First-principles data

## SrCoN [#131], neutral N monovacancy, N-rich chemical potentials
r²SCAN results
defect formation enthalpy ΔH_f: 4.06 eV

## Sr3CaTi4O12 [#6]
r²SCAN results
optical dielectric constant calculated with r2SCAN: 5.46

## MgAl2O4 spinel [Fd-3m]
r²SCAN results
E_form: -3.27 eV/atom
experiment: formation enthalpy = -2300.3 kJ/mol, or -3.4059 eV/atom (spinel, 298 K, internally consistent dataset, optimised value)

## Ba2Ta2O7 [#63]
r²SCAN+rVV10 results
rigidity modulus: 70 GPa
modulus of elasticity in tension: 174 GPa

## Zn2Mo3O8 [#186]
r²SCAN+U+rVV10 results
volume per atom: 10.9 A^3/atom
experiment: volume = 11.03 Å³/atom (293 K, diffraction)

## CdIn4Sb4Se [#160]
the study of doping limits (r²SCAN+rVV10, against HSE06's band edges) results
E_CBM − E_pin for n-type doping: -0.36 eV
p-type doping limit above the VBM: -0.18 eV

## Ca2Zn5Si [#63]
r²SCAN results
volume per atom: 19.0 A^3/atom

## Ca2SbH [P4/nmm]
r²SCAN results
rigidity modulus: 34 GPa
modulus of elasticity in tension: 81 GPa

## LaAlH6 [R-3m]
HSE results
volume per atom: 9.6 A^3/atom

## ordered Sr0.2Ca0.8O [#166]
r²SCAN results
calculated density: 3.77 g/cm³
energy above the convex hull of competing phases: 18 meV/atom
crystal binding energy relative to isolated atoms: 5.59 eV/atom

## Sr4As3 [#55]
HSE results
theoretical minimum vertical gap between the valence and conduction bands: 1.37 eV

## La18Ni12O41 [#8], interstitial Mg atom
r²SCAN+U results
binding energy for single-Mg insertion: 1.17 eV
voltage for inserting one magnesium atom: 0.58 V
ΔV on adding one Mg atom: 29.6 Å^3
change in total magnetic moment of the cell on adding one Mg atom: 0.00 μ_B